{"compound": "GeSi3C3Sn", "space_group": "P3m1, no. 156", "system": "under 6 GPa pressure", "method": "WC", "density of states within about 0.2 eV of the Fermi level [states/eV per atom]": 0.230}
{"compound": "TiMoSe4", "space_group": "P-6m2, no. 187", "system": "uniaxial strain ε = -1% along [0001]", "method": "GFN1-xTB (tight binding)", "remark": "doubtful: it relaxed to a cell whose proportions differ from the given one's by over 8%", "density of states within about 0.2 eV of the Fermi level [states/eV per atom]": 0.309, "energy relative to the unstrained cell [meV/atom]": 0.770, "uniaxial stress, positive in tension [GPa]": -0.873}
{"compound": "SnSeTe", "space_group": "P3m1, no. 156", "system": "+1% (0001) biaxial strain", "method": "DFT (LDA)", "density of states within about 0.2 eV of the Fermi level [states/eV per atom]": 0.518, "mean Fermi velocity [10⁵ m/s]": 7.667}
{"compound": "Nb6AlAs", "space_group": "Pm-3, no. 200", "system": "keeping the Nb6AlSb lattice", "method": "optB88-vdW", "density of states within about 0.2 eV of the Fermi level [states/eV per atom]": 1.262}
{"compound": "Sr2CoMnO5", "space_group": "P4/mmm", "system": "-1.2% uniaxial strain along [001]", "method": "revPBE", "density of states within about 0.2 eV of the Fermi level [states/eV per atom]": 0.654, "spin polarisation near the Fermi level [%]": -69.83, "largest spin moment on one atom [μB]": 3.179, "energy relative to the unstrained cell [meV/atom]": 1.142, "uniaxial stress, positive in tension [GPa]": -2.489}
{"compound": "LuYZrTa", "space_group": "Pmm2, no. 25", "system": "under 2 GPa pressure", "method": "DFT-PBEsol", "density of states within about 0.2 eV of the Fermi level [states/eV per atom]": 0.941, "mean Fermi velocity [10⁵ m/s]": 2.641}
{"compound": "L21 MnNi2Ge", "method": "DFT (LDA)", "density of states within about 0.2 eV of the Fermi level [states/eV per atom]": 0.674, "mean Fermi velocity [10⁵ m/s]": 3.862, "spin polarisation near the Fermi level [%]": -25.55, "largest spin moment on one atom [μB]": 3.092}
{"compound": "FeCo2Ni", "space_group": "Cmmm, no. 65", "system": "-1.5% (001) biaxial strain", "method": "DFT-PBE", "density of states within about 0.2 eV of the Fermi level [states/eV per atom]": 0.965, "mean Fermi velocity [10⁵ m/s]": 2.815, "spin polarisation near the Fermi level [%]": -68.39, "largest spin moment on one atom [μB]": 2.552, "energy relative to the unstrained cell [meV/atom]": 6.162, "mean in-plane stress, positive in tension [GPa]": -5.472}
{"compound": "gamma′-TaCo3", "method": "RPBE", "density of states within about 0.2 eV of the Fermi level [states/eV per atom]": 0.902, "mean Fermi velocity [10⁵ m/s]": 2.637}
{"compound": "hcp Hf", "space_group": "P63/mmc", "system": "-1% uniaxial strain along [11-20]", "method": "DFT-PBE", "density of states within about 0.2 eV of the Fermi level [states/eV per atom]": 0.799, "mean Fermi velocity [10⁵ m/s]": 3.935, "energy relative to the unstrained cell [meV/atom]": 1.093, "uniaxial stress, positive in tension [GPa]": -1.483}
{"compound": "MgOsO3", "space_group": "R-3, no. 148", "method": "DFT (r2SCAN)", "density of states within about 0.2 eV of the Fermi level [states/eV per atom]": 0.405, "spin polarisation near the Fermi level [%]": 81.42, "largest spin moment on one atom [μB]": 0.863}
{"compound": "BP", "space_group": "P-6m2", "system": "started as WC type", "method": "PBE+D3(BJ)", "density of states within about 0.2 eV of the Fermi level [states/eV per atom]": 0.294, "mean Fermi velocity [10⁵ m/s]": 15.27, "energy relative to the wurtzite structure [meV/atom]": 1245}
{"compound": "Rh3Al", "space_group": "P-6m2, no. 187", "method": "DFT-PBE", "density of states within about 0.2 eV of the Fermi level [states/eV per atom]": 1.204, "mean Fermi velocity [10⁵ m/s]": 2.985}
{"compound": "Co2RuSi", "space_group": "Fm-3m, no. 225", "method": "DFT (LDA)", "density of states within about 0.2 eV of the Fermi level [states/eV per atom]": 1.622, "mean Fermi velocity [10⁵ m/s]": 1.751, "spin polarisation near the Fermi level [%]": -56.43, "largest spin moment on one atom [μB]": 1.162}
{"compound": "Ni4MnAl3", "space_group": "Im-3m, no. 229", "method": "DFT-PBE", "density of states within about 0.2 eV of the Fermi level [states/eV per atom]": 0.566, "spin polarisation near the Fermi level [%]": -22.67, "largest spin moment on one atom [μB]": 3.245}
{"compound": "AuSn2", "space_group": "I4/mmm", "system": "-3.6% biaxial strain in the (001) plane, other dimensions held", "method": "revPBE", "density of states within about 0.2 eV of the Fermi level [states/eV per atom]": 0.323, "mean Fermi velocity [10⁵ m/s]": 10.52}
{"compound": "PbGe2C", "space_group": "P3m1", "system": "at 1 GPa", "method": "DFT (LDA)", "density of states within about 0.2 eV of the Fermi level [states/eV per atom]": 0.460}
{"compound": "PdNi3Ge4", "space_group": "Pm", "system": "-2.4% biaxial strain in the (010) plane", "method": "DFT (r2SCAN)", "density of states within about 0.2 eV of the Fermi level [states/eV per atom]": 0.265}
{"compound": "TaP", "space_group": "P-6m2, no. 187", "method": "DFT (LDA)", "density of states within about 0.2 eV of the Fermi level [states/eV per atom]": 0.156, "mean Fermi velocity [10⁵ m/s]": 3.690}
{"compound": "AlB2-type MgB2", "space_group": "P6/mmm, no. 191", "system": "under 9 GPa pressure", "method": "DFT-PBE", "density of states within about 0.2 eV of the Fermi level [states/eV per atom]": 0.227, "mean Fermi velocity [10⁵ m/s]": 8.502, "Drude plasma energy (mean over directions) [eV]": 7.258, "Drude plasma energy (in the basal plane) [eV]": 7.315, "Drude plasma energy (along c) [eV]": 7.141, "resistivity times mean free path, ρλ (mean over directions) [10⁻¹⁶ Ω m²]": 8.708, "lab value": "MgB2 (P6/mmm): plasma energy = 6.3 eV (roughly, along c, from the spectral weight below 1.7 eV, at room temperature, by ellipsometry and reflectivity, on a single crystal); MgB2 (P6/mmm) at ambient pressure: plasma energy = 6.3 eV (in the basal plane, 295 K, ellipsometry and reflectivity)"}
{"compound": "PtNiGeSi", "space_group": "Pmn21, no. 31", "system": "uniaxial strain ε = -1.5% along [010]", "method": "DFT-PBE", "density of states within about 0.2 eV of the Fermi level [states/eV per atom]": 0.262}
{"compound": "ZrTi3Si4", "space_group": "Pm", "method": "DFT (LDA)", "density of states within about 0.2 eV of the Fermi level [states/eV per atom]": 0.306}
{"compound": "MoSnS4", "space_group": "P2/m, no. 10", "method": "r²SCAN+rVV10", "density of states within about 0.2 eV of the Fermi level [states/eV per atom]": 0.384}
{"compound": "Na6CSe", "space_group": "P-6m2, no. 187", "method": "DFT (r2SCAN)", "density of states within about 0.2 eV of the Fermi level [states/eV per atom]": 0.166}